Q: What does r²SCAN give for HfSnF₆ [Fm3̄m]?
A: The volume is 21.1 Å³ per atom.

Q: What does rSCAN give for GaRh₂V [Fm3̄m]?
A: The volume is 13.7 Å³ per atom.

Measurements on HfN (Fm-3m) find a volume of 11.53 Å³/atom (diffraction).
Task: estimate the HISS+SOC result for δ-HfN.
Answer: volume 11.5 Å³ per atom

Task: estimate the PET-MAD-S 1.6 (machine-learned potential) result for SnCdAu₂Te₄ [I4̄2m].
Answer: volume 33.3 Å³ per atom

Task: estimate the HSE result for Sc₄P₃S [Cmmm].
Answer: volume 18.4 Å³ per atom

Q: What does GGA-PBEsol give for KSe [P6̄m2]?
A: The volume is 33.2 Å³ per atom.

Task: estimate the r2SCAN+SOC result for Zn₂PdY₃ [P3̄m1].
Answer: volume 22.1 Å³ per atom

Task: estimate the r²SCAN result for Li₂CaSrP₂ [P3̄m1].
Answer: volume 20.6 Å³ per atom

Task: estimate the rVV10 result for Zr₂S₂SeTe [P3m1] ((0001) biaxial strain, ε = +1.5%).
Answer: volume 26.2 Å³ per atom

Task: estimate the GGA-PBEsol result for AlTi₂N [P6₃/mmc] (-1% uniaxial strain parallel to [11̄00]).
Answer: volume 12.8 Å³ per atom

Q: What does r2SCAN+SOC give for In₄NPAs₂ [P3m1] ((101̄0) biaxial strain, ε = +1.5%)?
A: The volume is 24.7 Å³ per atom.

Q: What does WC give for ZnLa₃N [P4/mmm]?
A: The volume is 23.6 Å³ per atom.

Q: What does DFT-LDA give for BiTaTi₂ [P4/mmm]?
A: The volume is 17.8 Å³ per atom.

Q: What does PET-OMat-S+D3(BJ) (machine-learned potential) give for ZnCd₄S₅ [I4̄m2]?
A: The volume is 23.9 Å³ per atom.

Task: estimate the r2SCAN+D3(BJ) result for In₂S₂Te [I4₁md].
Answer: volume 31.1 Å³ per atom

Task: estimate the r²SCAN result for CuTi₂Ge [P4/mmm].
Answer: volume 14.7 Å³ per atom